SrIn2P2 (space group P63/mmc), Ba substituting for Sr, 1 in 6 by DFT (PBE) -> lattice constant a 4.160 Å, lattice constant c 18.09 Å, ⟨d⟩ from the doped site to its 6 NNs 3.165 Å, volume change per atom 1.203 %
PtSeTe (space group P3m1) by DFT (PBE) -> lattice constant a 3.950 Å, lattice constant c 5.226 Å, volumetric mass density 9.445 g/cm^3, average distance from each atom to its closest neighbor 2.627 Å, minimum interatomic distance 2.605 Å
HfGeO4 (space group Cmmm) by DFT-LDA -> lattice constant a 6.454 Å, length of lattice vector b 6.576 Å, lattice constant c 3.023 Å, volumetric mass density 8.157 g/cm^3, average distance from each atom to its closest neighbor 1.922 Å, minimum interatomic distance 1.874 Å
ordered Sn0.25Si0.75 (space group P3) by DFT (PBE) -> lattice constant a 7.019 Å, lattice constant c 6.687 Å, volumetric mass density 3.544 g/cm^3, average distance from each atom to its closest neighbor 2.430 Å, average bond length from Sn to its 4 closest atoms 2.645 Å
NaLiSn4As4 (space group P-1) by DFT (r2SCAN) -> lattice constant a 3.968 Å, length of lattice vector b 7.026 Å, lattice constant c 9.211 Å
Cu3Au-type HfRh3 by DFT (r2SCAN) -> lattice constant a 3.916 Å [measured: a = 3.911 Å (Cu3Au type)]
Cu2TlSe2 (space group I4/mmm) by DFT (PBEsol) -> lattice constant a 3.770 Å, lattice constant c 14.07 Å, volumetric mass density 8.128 g/cm^3, average distance from each atom to its closest neighbor 2.612 Å, minimum interatomic distance 2.435 Å [measured: a = 3.852 Å (X-ray diffraction)]
alpha-Pt2Si by DFT (PBE) -> lattice constant a 3.968 Å, lattice constant c 6.021 Å, volumetric mass density 14.65 g/cm^3, average distance from each atom to its closest neighbor 2.490 Å, minimum interatomic distance 2.490 Å [measured: a = 3.93, c = 5.92 Å (ZrH2 type), density 16.268 g/cm³ (X-ray)]